Computed values

Q: What does HSE06@PBE give for ordered MgS$_{0.75}$Te$_{0.25}$ in Cm (pressure: 4 GPa)?
A: The calculated smallest direct gap is 2.946 eV.

Task: estimate the r²SCAN result for rock-salt AgCl in Fm-3m.
Answer: calculated smallest direct gap 3.556 eV
As measured, it has a smallest direct gap of 5.1 eV (roughly, at an unstated temperature, from the absorption edge).

Q: What does r²SCAN+rVV10 give for Hf$_2$SnBaO$_6$ in Pmm2?
A: The calculated smallest direct gap is 3.586 eV.

Task: estimate the PBE0@PBE result for AgLi$_5$O$_2$S in P4/mmm (+0.75% axial strain in the [100] direction).
Answer: calculated smallest direct gap 4.296 eV

Task: estimate the GGA-PBEsol result for BaCdBiF in P4/nmm.
Answer: calculated smallest direct gap 0.157 eV

Task: estimate the HSE06@PBE result for an atomically thin sheet of PtZrSe$_2$Te$_2$.
Answer: calculated smallest direct gap 1.048 eV

Task: estimate the WC result for MoAsF in R3m.
Answer: calculated smallest direct gap 1.302 eV

Q: What does GGA-PBEsol give for 24R-SiC in R3m (-0.75% biaxial strain in the (0001) plane)?
A: The calculated smallest direct gap is 2.700 eV.
Measurements on unstrained SiC (3C, F-43m) find a smallest direct gap of 6.0 eV (298 K).

Q: What does HSE06@PBE give for wurtzite BeTe in P6$_3$mc ((0001) plane strained biaxially by -1.2%)?
A: The calculated smallest direct gap is 3.652 eV.
In the lab, unstrained BeTe (F-43m) shows a smallest direct gap of 4.2 eV.

Task: estimate the LDA result for Sn2SeO3 in R-3m.
Answer: calculated smallest direct gap 1.579 eV

Q: What does GW (G0W0@LDA) give for 1T-HfS$_2$ ((0001) plane strained biaxially by +1.5%)?
A: The calculated smallest direct gap is 2.853 eV.

Task: estimate the HSE06@PBE result for LaPbBaPO$_6$ in F$\bar{4}$3m ((001) plane strained biaxially by +1%).
Answer: calculated smallest direct gap 4.425 eV